Simulation summary

[GW (G0W0@PBE)] MgTe [F-43m]: calculated band gap = 3.85 eV; vs lab value: band gap = 3.5 eV (quoted in the Experimental column of Table 1)
[rigid-ion Morse (force field)] Mg5ZnO6 [C2/m], -3.6% uniaxial strain along [100], other dimensions held: energy relative to the unstrained cell = 13.39 meV/atom, uniaxial stress, positive in tension = -13.59 GPa
[PBE] HfTiO4 [P21/m]: volume = 11.9 Å³/atom
[PBEsol] Sn2HfZrO6 [R3m]: hole mass (harmonic mean over directions) = 0.852 m_e
[PBE] monoclinic ordered Na₀.₅Li₀.₅Ta₀.₅Nb₀.₅O₃ [No. 5]: volume = 13.4 Å³/atom
[SevenNet-l3i5 (machine-learned potential)] monoclinic LiNbO₃ (lithium metaniobate) [No. 12]: volume = 12.9 Å³/atom; vs lab value: LiNbO3 (R3c): volume = 10.62 Å³/atom (293 K, diffraction)
[PBE] WMoCo6 [P-6m2], at 20 GPa: net moment = 0.20 μB/atom
[PBE+D3(BJ)] MgHgI4 [P-4m2]: density = 5.075 g/cm³, mean distance to the nearest neighbour = 2.793 Å, lattice constant c = 12.61 Å, mean distance from the I site to its 2 nearest neighbours = 2.793 Å
[PBEsol] rhombohedral CuAuLi₄Sb₂ [No. 160], biaxially strained by +2% in the (0001) plane: volume = 16.8 Å³/atom
[PBEsol] monoclinic ordered Ta₀.₅Nb₀.₅W [No. 10]: lattice constant a = 2.772 Å, lattice constant b = 4.527 Å, lattice constant c = 5.327 Å, density = 16.18 g/cm³, mean distance to the nearest neighbour = 2.771 Å
[BLYP] MgZn5O6 [Cm]: energy of formation = -1.83 eV/atom
[LDA] MnCoB2 [Pmn21] (remark: doubtful: it includes the strain energy of another functional's geometry): energy of formation = -0.48 eV/atom